Calculated properties

Task: estimate the DFT (r2SCAN) result for TiMoN2 (space group P63/mmc).
Answer: B0 323 GPa

Q: What does DFT (r2SCAN) give for tetragonal BMn2 (space group I4/mcm)?
A: The shear modulus is 175 GPa and the Young's modulus is 414 GPa.

Experimentally, Cd (P63/mmc) has a superconducting temperature of 0.55 K (hcp).
Task: estimate the isotropic Eliashberg theory in r2SCAN result for hcp Cd (space group P63/mmc) (spin-orbit: if heavy).
Answer: superconducting critical temperature Tc from the isotropic Eliashberg equations 2.3 K

Task: estimate the DFT (r2SCAN) result for KYSiS4 (space group P21).
Answer: ρ 2.72 g/cm3, decomposition energy ΔEd (compound minus competing phases) -37 meV atom⁻¹ and cohesive energy per atom 4.70 eV per atom

Task: estimate the DFT (r2SCAN) result for the (1 0 0) surface plane of tetragonal FeO6Ta2 (space group P4_2/mnm).
Answer: surface energy per unit area 1.15 J m-2

Q: What does DFT (r2SCAN) give for Ga2GeO5 (space group I41/amd)?
A: The LTC in the direction of easiest heat flow at 300 K from the phonon Boltzmann equation at the r2SCAN level is 5.53 W/(m K).

Q: What does DFT (r2SCAN) give for monoclinic CaCu2S3SeSi (space group Cm)?
A: The ρ is 3.78 g/cm3, the decomposition energy ΔEd (compound minus competing phases) is 48 meV atom⁻¹ and the cohesive energy per atom is 4.19 eV per atom.

Task: estimate the DFT-PBEsol result for hexagonal AgBiSr (space group P6_3/mmc).
Answer: ρ 7.71 g/cm3, decomposition energy ΔEd (compound minus competing phases) 6 meV atom⁻¹ and DOS at the Fermi level 0.04 per eV per atom

Experimentally, MgS (Fm-3m) has a bulk modulus of 78.9 GPa (powder, high-pressure equation of state).
Task: estimate the r2SCAN+rVV10 result for NiAs-type MgS.
Answer: B0 81 GPa

Task: estimate the HSE06, with r2SCAN's spin-orbit correction result for SnSe2 (space group I-42d).
Answer: computed bandgap of the photodiode absorber 2.12 eV

Q: What does hybrid DFT (HSE06) give for rhombohedral Bi6O12W (space group R-3)?
A: The computed VBM–CBM gap is 3.57 eV.

Task: estimate the DFT (r2SCAN) result for orthorhombic MnTiV2 (space group Immm).
Answer: net magnetization 0.00 Bohr magnetons per atom

Task: estimate the DFT (r2SCAN) result for the (1 0 3) surface plane of tetragonal ordered ZrIn0.8Al0.2 (space group P4/mmm).
Answer: surface energy per unit area 1.52 J m-2

Q: What does r2SCAN+U give for the (1 0 0) surface plane of tetragonal Mg7NiO8 (space group P4/mmm)?
A: The surface energy per unit area is 1.10 J m-2.

Task: estimate the phonons alone in r2SCAN, at 300 K result for GeNb3S6 (space group P63/mcm).
Answer: electronic mean free path ℓ at T = 300 K from r²SCAN, with any spin–orbit coupling correction included 4.1 nm and r2SCAN electron-phonon resistivity at 300 K, SOC-corrected where applicable 89.13 uOhm cm

Task: estimate the r2SCAN+DMFT at 600 K with J = 0.95 eV and a fixed double counting result for hexagonal Mn6ScSi6 (space group P6/mmm) (j: 0.95, double counting: fixed, bands: r2scan, kelvin: 600).
Answer: sensitivity of the electrical resistivity to a factor-of-ten decrease in the assumed scattering rate 7 % and electronic contribution to the thermal conductivity of the paramagnetic phase at 600 K (DMFT) 9.4 W/(m K)

Q: What does DFT (r2SCAN) give for the (10-11) surface of Hf9W4Co (space group P63/mmc) (no spin)?
A: The surface energy per unit area is 2.39 J m-2.

In experiments on LuO4V (I41/amd), the band gap is 3.8 eV (single crystal).
Task: estimate the DD-RSH-CAM with spin-orbit coupling result for scheelite-type LuO4V.
Answer: computed VBM–CBM gap 5.36 eV

Task: estimate the Meep, on r2SCAN result for hexagonal In3Zr5 (space group P6_3/mcm).
Answer: dense-line contrast of the mask 96.5 % and two-pitch best-focus delta of the mask 5.5 nm

Task: estimate the DFT (r2SCAN) result for orthorhombic AlCNSi (space group Pmn2_1).
Answer: low-frequency dielectric constant 9.5

Task: estimate the r2SCAN+rVV10 result for the (11-20) surface of wurtzite BP (space group P63mc).
Answer: surface energy per unit area 1.95 J m-2

Task: estimate the Meep, on r2SCAN result for tetragonal N2TaTi (space group P4/mmm).
Answer: wire grid polarizer contrast ratio at 248 nm 21.4 dB and wire grid polarizer transmission (248 nm) 50 %

Q: What does DFT (r2SCAN) give for BeCdGe2P4 (space group I-4)?
A: The atomic volume is 19.9 Å³ per atom.

Task: estimate the MPB, on r2SCAN with the gap of HSE06 result for scheelite-type O4SrW.
Answer: shortest anomalous-dispersion wavelength λ_min of a waveguide 603 nm

Q: What does the Boltzmann equation for a metal (r2SCAN, scaled by Ziman's formula, with PBEsol's spin-orbit correction) give for monoclinic C2TeY2 (space group C2/c)?
A: The Ziman resistivity ρe-ph at T = 77 K (r²SCAN plus SOC correction, if any) is 35.92 uOhm cm.

Task: estimate the DFT (r2SCAN) result for monoclinic Dy6OPt2 (space group P2_1/c).
Answer: phonon mean-free-path at a normalised accumulated thermal conductivity of 0.5 at 300 K (Peierls–Boltzmann equation, r²SCAN) 25.1 nm, Γ_4ph/Γ_total of heat-carrying phonons at 300 K (r2SCAN, BTE) 12.4 % and r2SCAN isotope effect P = (κ_pure − κ_nat)/κ_nat on the lattice thermal conductivity at 300 K 0.09 %

Task: estimate the DFT (r2SCAN) result for tetragonal Ge2Mn3Ni7 (space group I4/mmm).
Answer: atomic volume 11.8 Å³ per atom

Q: What does hybrid DFT (HSE06) give for La3Al5O12 (space group Ia-3d)?
A: The computed smallest direct gap is 5.20 eV.

Task: estimate the hybrid DFT (HSE06) result for Pb3(BO3)2 (space group C2/m).
Answer: computed VBM–CBM gap 3.87 eV

Task: estimate the DFT (r2SCAN) result for the (110) surface of ZnCN2 (space group I-42d).
Answer: surface energy per unit area 0.42 J m-2

Q: What does DD-RSH-CAM with spin-orbit coupling give for hexagonal Ba3Nb2O9Sr (space group P6_3/m)?
A: The computed lowest direct band-to-band transition energy minus band gap in DD-RSH-CAM is 0.03 eV.

Q: What does r2SCAN+rVV10 give for monoclinic Mg3SeTe2 (space group Cc)?
A: The ρ is 3.67 g/cm3, the decomposition energy ΔEd (compound minus competing phases) is 17 meV atom⁻¹ and the cohesive energy per atom is 3.34 eV per atom.